DFT-PBEsol run on Co3NiGe4 (R3, no. 146), (0001) plane strained biaxially by +0.8% finished: volume = 12.2 Å³ per atom
PET-MAD-S 1.6+D3(BJ) (machine-learned potential) run on Cd2STe (R3m, no. 160), +3% uniaxial deformation along [1-100] finished: volume = 29.7 Å³ per atom
DFT-PBEsol run on ScIn4GaN6 (C2/m, no. 12) finished: volume = 11.9 Å³ per atom
GFN1-xTB (tight binding) run on WSSe (P-3m1, no. 164), -0.75% uniaxial deformation along [11-20] finished: volume = 17.8 Å³ per atom
MACE-MPA-0 (machine-learned potential) run on Na2CuNbO4 (P-6m2, no. 187) finished: volume = 13.8 Å³ per atom
DFT-PBEsol run on Ba2CdHgS4 (Pmn21) finished: volume = 26.6 Å³ per atom
DFT-PBE run on InGaAl2S6 (R3, no. 146) finished: volume = 19.1 Å³ per atom
SevenNet-0 (machine-learned potential) run on TaNb3Co12 (Pmm2), -1.2% uniaxial strain along [010] finished: volume = 12.1 Å³ per atom
DFT-PBE run on Mn3Ir2Al3 (P-6m2, no. 187) finished: volume = 15.3 Å³ per atom
Tersoff (force field) run on SiGe (Pmma, no. 51), external pressure of 1.5 GPa finished: volume = 20.9 Å³ per atom
PET-MAD-S 1.6 (machine-learned potential) run on HfTiNb2N4 (P2/m, no. 10), (001) plane strained biaxially by +0.75% finished: volume = 10.8 Å³ per atom
PET-OMat-S (machine-learned potential) run on InGa2Al2N5 (R3m), -0.8% biaxial strain in the (11-20) plane finished: volume = 12.0 Å³ per atom
DFT-PBEsol run on Li3Al2 (R-3m, no. 166), (0001) plane strained biaxially by +1% finished: volume = 16.4 Å³ per atom
BLYP run on TiO2 (P42/nmc, no. 137) finished: volume = 10.6 Å³ per atom; vs experiment: TiO2 (P42/mnm): volume 10.40 Å³/atom (diffraction)
optB88-vdW run on ZrNbN2 (P-6m2, no. 187) finished: volume = 11.5 Å³ per atom
DFT (LDA) run on Te3MoO12 (Cmmm, no. 65) finished: volume = 13.3 Å³ per atom
vdW-DF-C09 run on Ru2Cl3Br3 (Amm2, no. 38) finished: volume = 22.4 Å³ per atom
AM05 run on TiFeSb (F-43m, no. 216) finished: volume = 17.0 Å³ per atom
r2SCAN+D3(BJ) run on PI3 (R-3) (remark: doubtful) finished: volume = 39.6 Å³ per atom
PET-OMat-S (machine-learned potential) run on L10-ordered MnGa finished: volume = 13.5 Å³ per atom
MEAM (force field) run on β-Ti finished: volume = 17.4 Å³ per atom; vs experiment: volume 17.68 Å³/atom (298 K, diffraction)
DFT-PBEsol run on TiTaAl2 (Pmmm, no. 47) finished: volume = 16.0 Å³ per atom
PBE+U run on GdVO3 (P21/c, no. 14) finished: volume = 12.0 Å³ per atom
PET-MAD-S 1.6 (machine-learned potential) run on Ba2NbSnO6 (P4/mmm, no. 123), (001) plane strained biaxially by -2.25% finished: volume = 13.6 Å³ per atom